formula & symmetry & system & experimental value & theory & remark & result \\
\hline
CsCu4As3 & P4/mmm & - & - & PBE & - & energy of formation -0.10 eV per atom \\
Al2AsGa2P3 & Pm & under an applied pressure of 2 GPa & - & PBEsol & - & lattice constant a 6.348 Å; lattice constant b 3.855 Å; lattice constant c 6.671 Å; density 3.675 g/cm³; mean distance to the nearest neighbour 2.354 Å; shortest distance from Ga to its first shell of neighbours 2.346 Å \\
AsK4PZn & R3m & - & - & PBE & - & energy of formation -0.44 eV per atom \\
low cristobalite (O2Si) & - & uniaxial [110] strain of +2% & unstrained O2Si (P42/mnm): optical gap 8.75 eV (single crystal, 290 K, optical absorption threshold) & PBE0@PBE & - & calculated smallest direct gap 7.979 eV \\
Ca2O8P2Sr & R-3m & uniaxial [0001] strain of +2.4% & - & PET-OMAD-S (machine-learned potential) & - & volume 11.8 Å³ per atom \\
fcc Au & - & - & volume 16.88 Å³/atom (293 K, diffraction) & LDA & - & volume 16.5 Å³ per atom \\
N2ScY & C2/m & uniaxial [100] strain of +0.8% & - & PBEsol & - & calculated band gap 0.00 eV \\
bcc Th & - & - & - & SevenNet-l3i5 (machine-learned potential) & - & energy relative to the fcc structure 76.71 meV/atom \\
Li2NbO6Ta & R3 & +0.75% isotropic strain within the (10-10) plane & - & RPBE & - & energy relative to the unstrained cell 0.587 meV/atom; mean in-plane stress, positive in tension 1.019 GPa \\
AsClLaRb & R3m & +1% isotropic strain within the (0001) plane & - & SevenNet-0 (machine-learned potential) & - & volume 34.7 Å³ per atom \\
GeO7Zn6 & C2/m & - & - & LDA & - & volume 9.8 Å³ per atom \\
AsGaInP & R3m & +1.5% isotropic strain within the (0001) plane & - & LDA & - & lowest optical phonon at the zone centre (negative if imaginary) 54.69 cm⁻¹ \\
NbS2Se2W & P-6m2 & +2% isotropic strain within the (0001) plane & - & LDA (VWN) & - & density of states within about 0.2 eV of the Fermi level 0.508 states/eV per atom \\
Al3GaN4 & Pm & +2% isotropic strain within the (010) plane & - & PBE+D4 & - & hole mass (harmonic mean over directions) 0.666 m_e \\
Ca2NF & P-3m1 & - & - & r2SCAN & - & volume 15.7 Å³ per atom \\
Ti3Zn5 & P4/mmm & - & - & PET-OMat-S (machine-learned potential) & without LO-TO splitting & top optical phonon 238 cm⁻¹ \\